Task: estimate the revPBE+D3 result for Pt2Al3 (P-3m1, no. 164).
Answer: lattice constant a 4.167 Å and lattice constant c 5.164 Å
Experiment gives it a = 4.209 Å (hexagonal).

Q: What does HSE06 give for NaSb (P21/c, no. 14)?
A: The lattice constant a is 6.801 Å, the lattice constant b is 6.336 Å, the lattice constant c is 12.493 Å and the cell angle β is 117.62 degrees.
As measured, it has a = 6.8, b = 6.34, c = 12.48 Å (experimental cell quoted from Crystal Structures 1, on the paper's own axes).

Q: What does vdW-DF3-opt2 give for Cd4As2Br3 (Pa-3)?
A: The lattice constant a is 12.685 Å.
As measured, Cd4As2Br3 (Pa-3) has a = 12.625 Å (150 K, diffraction).

Q: What does SCAN give for CrS (chromium(II) sulfide) (C2/c, no. 15)?
A: The lattice constant a is 3.852 Å, the lattice constant b is 5.879 Å, the lattice constant c is 6.050 Å and the cell angle β is 101.91 degrees.

Task: estimate the r2SCAN result for Fe2P (P-62m).
Answer: lattice constant a 5.783 Å and lattice constant c 3.403 Å
When it is measured, a = 5.865, c = 3.456 Å (Fe2P type).

Task: estimate the PBE0 result for Cs2CdSn3Se8 (P212121, no. 19).
Answer: lattice constant a 8.095 Å, lattice constant b 13.652 Å and lattice constant c 18.760 Å
In experiments on Cs2CdSn3Se8 (P212121), a = 7.934, b = 12.734, c = 18.539 Å (293 K, diffraction, on the paper's own axes).

Task: estimate the HSE06 result for ZrS3 (zirconium trisulfide) (P21/m, no. 11).
Answer: lattice constant a 5.172 Å, lattice constant b 3.633 Å, lattice constant c 9.690 Å and cell angle β 96.55 degrees
Measurements on it find a = 5.111, b = 3.618, c = 8.973 Å (powder XRD at room temperature, on the paper's own axes).

Task: estimate the vdW-DF3-opt2 result for hexagonal La2O2S (P-3m1).
Answer: lattice constant a 4.037 Å and lattice constant c 6.914 Å
Measurements on it find a = 4.052, c = 6.946 Å (hexagonal, powder, XRD Rietveld refinement).

Q: What does vdW-DF2 give for YCo3B2 (P6/mmm, no. 191)?
A: The lattice constant a is 5.096 Å and the lattice constant c is 3.074 Å.
Experimentally, it has a = 5.032, c = 3.025 Å (X-ray diffraction).

Task: estimate the LDA result for AgVO2(IO3)2 (Pccn).
Answer: lattice constant a 10.288 Å, lattice constant b 17.156 Å and lattice constant c 13.789 Å

Task: estimate the r2SCAN+U result for fluorite-type terbium dioxide (4f electrons in the valence).
Answer: lattice constant a 5.260 Å
As measured, it has a = 5.22 Å (fluorite type).

Q: What does HSE06 give for Tm2ZnS4 (Pnma)?
A: The lattice constant a is 13.330 Å, the lattice constant b is 7.762 Å and the lattice constant c is 6.275 Å.
As measured, it has a = 13.308, b = 7.769, c = 6.285 Å (diffraction, on the paper's own axes).

Task: estimate the optB88-vdW result for PdGa (P213).
Answer: lattice constant a 4.968 Å
Measurements on it find a = 4.88 Å (FeSi type (B20)).

Q: What does vdW-DF3-opt2 give for CeB6 (cerium hexaboride) (Pm-3m, no. 221)?
A: The lattice constant a is 4.102 Å.
Experiment gives it a = 4.138 Å (cubic).

Q: What does rVV10 give for HoPt3 (Pm-3m, no. 221)?
A: The lattice constant a is 4.155 Å.
When it is measured, a = 4.064 Å (diffraction).

Q: What does PBE give for RhSi (rhodium silicide) (P21/c, no. 14)?
A: The lattice constant a is 4.609 Å, the lattice constant b is 4.597 Å, the lattice constant c is 5.613 Å and the cell angle β is 115.24 degrees.
In the lab, it shows a = 4.588, b = 4.568, c = 5.535 Å (on the paper's own axes).